Simulation summary

Compound, Space group, Case, Functional, Remark, V/N [A^3/atom], lab value
IrCoGa2, P4/mmm, -, MACE-MPA-0 (machine-learned potential), -, 13.1, -
Mn2Fe3Pt3, "R-3m, #166", -, PET-OMat-S (machine-learned potential), not the ground state, 14.0, -
Ta2Mo5, R-3m, -1% biaxial strain in the (10-10) plane, PET-OMat-S (machine-learned potential), -, 16.2, -
Mg2Cd3AuCu2, C222, -, vdW-DF-C09, -, 16.9, -
In5P4Sb, "I-4m2, #119", +0.75% uniaxial strain parallel to [001], GGA-PBEsol, -, 27.2, -
Zn6S3Se2Te, "R3m, #160", -, r²SCAN, -, 22.0, -
HfGe3O8, "P2, #3", -, HSE, -, 9.8, -
InGaSbAs, "Cm, #8", at p = 1.5 GPa, r²SCAN, -, 28.0, -
Pt3AuZn4, "P4/mmm, #123", -, r²SCAN, -, 14.6, -
Hg7S2Te5, R3m, -, GGA-PBEsol, -, 31.9, -
YSbS, "P4/nmm, #129", -, PET-OMAD-S (machine-learned potential), -, 23.0, -
Hf2NbSe2Te4, "P3m1, #156", (0001) plane strained biaxially by +4.5%, rev-vdW-DF2, -, 28.5, -
Ti9O17, P-1, -, r²SCAN, -, 10.5, volume = 10.53 Å³/atom (diffraction)
RbNa2Cu3P2, R-3m, -, PBEsol+D3, -, 19.0, -
Mo3Rh4Ir, "Cmm2, #35", -, PET-OMat-S (machine-learned potential), -, 14.7, -
Ta2W9Mo, "P-3m1, #164", (11-20) plane strained biaxially by -1.6%, PET-OMAD-S (machine-learned potential), -, 15.7, -